Simulation summary

monoclinic BaGeAs2O8 (C2/m) by DFT (r2SCAN) (remark: doubtful: two programs disagree under PBEsol) => ⟨d_NN⟩ 1.787 angstrom
tetragonal InBSb2 (P-4m2), -1.6% uniaxial strain along [001] by hybrid DFT (HSE06) => theoretical energy band gap 0.00 eV
MgSc2SiN4 (I-42m) by DFT (LDA) => mean atomic volume 12.3 Å³ per atom
spinel cadmium gallium oxide (Fd-3m) by DFT (LDA) => average electronic part of the relative permittivity 4.546, isotropically averaged refractive index n(λ → ∞) 2.132, signed birefringence (n_ε − n_ω) 0.000
trigonal InSnSb (P3m1), +1.5% uniaxial strain along [0001] by DFT-PBEsol => mean atomic volume 28.5 Å³ per atom
monoclinic AgCdInSe3 (Cm) by DFT-PBEsol => mean atomic volume 27.6 Å³ per atom
hexagonal BaHfAs2 (P6_3/mmc) by optB88-vdW => theoretical energy band gap 0.00 eV
BAl6N6As (R3m) by hybrid DFT (HSE06) => DOS near E_F (about ±0.4 eV) 0.042 states/eV per atom
tetragonal GdCuOSe (P4/nmm), +2.25% uniaxial strain along [100] by HSEsol => largest local magnetic moment (spin contribution) 6.924 μB, total energy per atom referenced to zero strain 3.984 meV per atom, uniaxial stress (tension positive) 3.474 GPa
orthorhombic Pt4CuAgGa2 (Cmmm) by PET-OMat-S (machine-learned potential) => G_VRH 41.67 GPa, Young's modulus (Voigt–Reuss–Hill average) 115.9 GPa, highest zone-center phonon frequency of the computed cell 207.8 cm^-1, Hill-averaged Poisson ratio 0.391, v_L (polycrystal) 3.931 km s⁻¹, polycrystalline transverse sound velocity 1.665 km s⁻¹
monoclinic PtAu3 (C2/m) by DFT (LDA) => DOS near E_F (about ±0.4 eV) 0.392 states/eV per atom
cubic SrCaAuP (F-43m) by evGW0@r2SCAN => theoretical energy band gap 1.01 eV
L12 NiPt3 (Pm-3m) by DFT-PBEsol => frequency of the lowest Γ-point optical mode (negative values denote imaginary frequencies) 123.6 cm^-1
cubic Ta2WCu (Fm-3m) by DFT-PBEsol => DOS near E_F (about ±0.2 eV) 0.842 states/eV per atom, average Fermi velocity 3.470 10⁵ m/s, G_VRH 65.37 GPa, Young's modulus (Voigt–Reuss–Hill average) 178.8 GPa, second-order elastic constant C11 271.2 GPa, second-order elastic constant C12 202.0 GPa
Fe3Mo3Ge2 (R32) by DFT-PBEsol (remark: doubtful: two programs disagree under PBEsol) => magnetic moment 0.42 μB/atom
hexagonal Eu2PdCuP2 (P-6m2) by DFT-PBEsol => ΔH_f -1.08 eV atom⁻¹
rhombohedral dimolybdenum nitride (R-3m), at 2 GPa by HISS => mean atomic volume 11.5 Å³ per atom; vs measured: Mo2N (I41/amd) at ambient pressure: volume = 11.76 Å³/atom (diffraction)
tetragonal zircon bismuth orthovanadate, +0.8% uniaxial strain along [100] by PBE0 (remark: without LO-TO splitting) => maximum zone-center phonon frequency (no LO-TO splitting) 904 cm^-1; vs measured: unstrained BiVO4 (I41/amd): highest zone-centre phonon = 858 cm⁻¹ (Raman)
hexagonal IrCu3 (P-6m2) by HISS+SOC => mean atomic volume 12.7 Å³ per atom
AcRhH6 (R-3m), -2% biaxial strain in the (0001) plane by hybrid DFT (HSE06) => theoretical min. direct gap 3.311 eV, total energy per atom referenced to zero strain 3.787 meV per atom, mean in-plane stress σ_∥ (positive = tensile) -3.099 GPa
tetragonal Ga4As2PSb (I-4) by hybrid DFT (HSE06) => ΔH_f -0.39 eV atom⁻¹
cubic chromium diselenide (Pa-3) by DFT (r2SCAN) => mean atomic volume 19.1 Å³ per atom
MgHgSe2 (P-4m2), +1.2% biaxial strain in the (001) plane by DFT (r2SCAN) => frequency of the lowest Γ-point optical mode (negative values denote imaginary frequencies) 39.14 cm^-1, directionally averaged lattice thermal conductivity κ_L at 300 K 1.917 W/m·K, lattice contribution to the thermal conductivity normal to the c axis at 300 K 2.153 W/m·K, c-axis component of the lattice thermal conductivity tensor at 300 K 1.445 W/m·K, orientation-averaged phonon thermal conductivity at 300 K for isotopically pure material 1.940 W/m·K
L12 Mg3In (Pm-3m) by r2SCAN+SOC => mean atomic volume 22.2 Å³ per atom
Cs2Pd2PtSe4 (Fmmm) by DFT (r2SCAN) => highest zone-center phonon frequency of the computed cell 239.4 cm^-1, ΔH_mix relative to Cs2Pt3Se4 (Fmmm) and Cs2Pd3Se4 (Fmmm) -3.77 meV per atom
trigonal Mg2CdO3 (P-3m1), at 4 GPa by HSE12 => mean atomic volume 10.2 Å³ per atom
tetragonal MoAgNi2 (I-4m2) by BEEF-vdW => mean atomic volume 13.8 Å³ per atom
tetragonal ordered Cd0.5Hg0.5S (P-4m2) by AM05 => ΔH_mix relative to CdS (F-43m) and HgS (F-43m) 2.208 meV per atom
ilmenite-type zinc tin trioxide, +3% biaxial strain in the (0001) plane, other dimensions held by DFT (r2SCAN) => total energy per atom referenced to zero strain 27.59 meV per atom, mean in-plane stress σ_∥ (positive = tensile) 12.04 GPa
InGa2AsSb2 (P3m1) by DFT (LDA) => ΔH_f -0.10 eV atom⁻¹
InGa2AlAs4 (R3m) by rMGGAC (remark: doubtful: the run may have ended in a false, metastable or unconverged electronic or spin state) => theoretical energy band gap 1.63 eV
orthorhombic CaMg2CdO4 (Cmmm), +1.5% biaxial strain in the (001) plane by DFT-PBEsol => total energy per atom referenced to zero strain 4.346 meV per atom, mean in-plane stress σ_∥ (positive = tensile) 3.934 GPa